Computed values

At the CHGNet 0.3.0 (machine-learned potential) level, Rh3IrAl4 (space group P4/mmm) shows an average volume per atom of 13.6 Å³/atom. According to GGA-PBEsol, AgPt$_2$ (space group I4/mmm, no. 139) (remark: doubtful: it relaxed to a cell whose proportions differ from the given one's by over 8%) has an average volume per atom of 15.5 Å³/atom. According to r²SCAN, MgCu7S5Se3 (space group P3m1) has an average volume per atom of 18.9 Å³/atom. According to GGA-PBEsol, CuFeSi (space group P6$_3$/mmc, no. 194) (remark: not the ground state) has an average volume per atom of 11.1 Å³/atom. According to GFN1-xTB (tight binding), SnGe$_5$ (space group P2$_1$/m, no. 11) (+0.5% biaxial strain in the (001) plane) has an average volume per atom of 25.7 Å³/atom. At the SevenNet-0 (machine-learned potential) level, TaZrSrBaO$_6$ (space group P4$_2$/mmc, no. 131) shows an average volume per atom of 14.4 Å³/atom. According to GFN1-xTB (tight binding), Mo$_3$WS$_2$Se$_6$ (space group P$\bar{6}$m2, no. 187) (remark: doubtful: it relaxed to a cell whose proportions differ from the given one's by over 8%) has an average volume per atom of 19.1 Å³/atom. At the vdW-DF-cx level, SbOBr (space group P4/nmm, no. 129) (remark: doubtful: it relaxed to a cell whose proportions differ from the given one's by over 8%) shows an average volume per atom of 19.8 Å³/atom. In experiments on unstrained PtNb3 (Pm-3n), the volume is 16.96 Å³/atom (diffraction). According to r2SCAN+SOC, A15 PtNb$_3$ (-2% biaxial strain in the (110) plane) has an average volume per atom of 16.9 Å³/atom. According to GGA-PBEsol, LaLiCu2Ni2 (space group P-3m1) has an average volume per atom of 15.2 Å³/atom. According to BEEF-vdW, La2Ir5PtCd (space group Cm) (at 5 GPa) has an average volume per atom of 19.4 Å³/atom. According to GGA-PBEsol, AlW$_5$N$_6$ (space group P3m1, no. 156) has an average volume per atom of 11.4 Å³/atom. According to MACE-MPA-0 (machine-learned potential), Ni$_9$Fe$_2$As (space group P4/mmm, no. 123) (at 7.5 GPa) has an average volume per atom of 10.9 Å³/atom. According to DFT-LDA, Ga$_2$Np (space group Fd$\bar{3}$m, no. 227) has an average volume per atom of 17.6 Å³/atom. At the SevenNet-0 (machine-learned potential) level, Al$_3$CuNi$_2$Y$_3$ (space group P$\bar{6}$2m, no. 189) shows an average volume per atom of 18.4 Å³/atom. According to GGA-PBEsol, BiCa$_2$I (space group R$\bar{3}$m, no. 166) (P2/m order with 50% unlike pairs) has an average volume per atom of 34.4 Å³/atom.